Computed values

A (001)-oriented surface of Pb2Mn2CrO9 (P-1) was studied in r2SCAN+U, where its surface energy equals 0.23 J/m2.

Within DFT-r2SCAN, UGeTe4 (Cmc2_1) is found to have a shear modulus of 11 GPa and a Young's modulus of 28 GPa.

AgAl8 (P-3m1) was studied in DFT-r2SCAN, where its net moment equals 0.00 μB/atom.

Within DFT-r2SCAN, a (010)-oriented surface of Sr6Fe(CN2)2N3 (P2_12_12) is found to have an ionization energy of 2.79 eV.

CuAu-ordered GaAlAs2 (P-4m2) was studied in DFT-HSE06, where its lattice thermal conductivity along a at 300 K by the Boltzmann equation in HSE06 equals 44.98 W/(m K), its lattice thermal conductivity along b at 300 K by the Boltzmann equation in HSE06 equals 44.98 W/(m K), its lattice thermal conductivity along c at 300 K by the Boltzmann equation in HSE06 equals 39.25 W/(m K), its free path beyond which half of the heat is carried at 300 K by the Boltzmann equation in HSE06 equals 264.8 nm, its mean lattice thermal conductivity with one isotope of each element at 300 K by the Boltzmann equation in HSE06 equals 43.85 W/(m K) and its share of the heat-carrying phonons' scattering that is by four-phonon collisions at 300 K by the Boltzmann equation in HSE06 equals 10.0 %. When Al0.5Ga0.5As (alloy, F-43m) is measured, the thermal conductivity is 11 W/(m K) (alloy).

defect chalcopyrite ZnAl2Se4 was studied in HSE06 with spin-orbit coupling where it matters, averaged at 300 K, over all directions, where its mean hole mass in HSE06 equals 1.11 mₑ.

Y2IrO6 (P2_1/c) was studied in DFT-HSE06, where its calculated band gap equals 1.83 eV.

Within r2SCAN+U, alpha-MnMoO4-type CrVO4 (C2/m) is found to have a calculated band gap of 2.41 eV. Experimentally, CrVO4 (orthorhombic CrVO4-type (phase III), Cmcm) has a band gap of 2.62 eV (powder, 300 K, optical absorption).

Cu2CdGeTe3Se (Cm) was studied in DFT-r2SCAN, where its net moment equals 0.00 μB/atom.

Li2SnSe3 (Cc) was studied in r2SCAN with independent particles and HSE06's gap, where absorption reaches 1 per μm, where its photon energy at which absorption reaches 1 per μm equals 2.24 eV.

Within harmonic phonons in HSE06 (as a correction to r2SCAN's), Sr6CaZr(BO3)6 (R-3) is found to have a root-mean-square displacement of Sr along one axis at 298 K by HSE06 of 0.096 Å and a mean frequency of Sr's vibrations by HSE06 of 127 cm⁻¹.

Cs2HfTe3 (Cmcm) was studied in DFT-r2SCAN, where its net moment equals 0.00 μB/atom.

Within DFT-HSE06, La2Zr2O7 (Fd-3m) is found to have an electronic permittivity of 4.18, a lowest optical vibration at Γ of 47 cm⁻¹ and a highest vibration at Γ, with the longitudinal shift of 747 cm⁻¹.

NaAg2AsSe4 (I-42m) was studied in DFT-HSE06, where its calculated band gap equals 1.32 eV.

Within r2SCAN, with independent particles, Cu3Zr3Te8 (R-3m) is found to have a film's extinction coefficient k at 365 nm of 1.26 and a film's refractive index n at 365 nm of 2.72.

thiogallate-type CdAl2Se4 was studied in r2SCAN's bands fitted to HSE06's (with spin-orbit coupling), where its band gap of the bands used, in HSE06 with spin-orbit coupling equals 3.00 eV.